We ran PBEsol+U on ZnSb2TiS6 in R3 and found that its volume is 20.8 Å3/atom.
We ran GGA-PBEsol on TiNbCN in P4/mmm (remark: without LO-TO splitting) and found that its maximum zone-center phonon frequency (no LO-TO splitting) is 613 cm⁻¹.
When RuNi in R-3m is calculated with LDA, the electronic DOS in a window of about ±0.2 eV centered on the Fermi energy is 1.252 states/eV per atom and the average vF is 3.882 10⁵ m/s.
We ran PET-OMat-S (machine-learned potential) on In2GaAl3P6 in Cm (+1% uniaxial strain along [010]) and found that its volume is 22.7 Å3/atom.
When indium monotelluride in P6_3/mmc is calculated with PET-OMat-S+D3(BJ) (machine-learned potential) (remark: without LO-TO splitting), the maximum zone-center phonon frequency (no LO-TO splitting) is 202 cm⁻¹.
We ran SevenNet-0 (machine-learned potential) on Zn2TiSnO6 in R3 and found that its volume is 11.3 Å3/atom.
When cubic barium zirconate in Pm-3m is calculated with HSE06@PBE, the theoretical bandgap is 4.97 eV. In experiments on it, the band gap is 4.8 eV (cubic perovskite, powder, UV-visible spectroscopy).
When KF in Fm-3m (at 4 GPa) is calculated with GGA-PBE (remark: doubtful), the hole effective mass mh* harmonically averaged over directions is 2.617 m_e.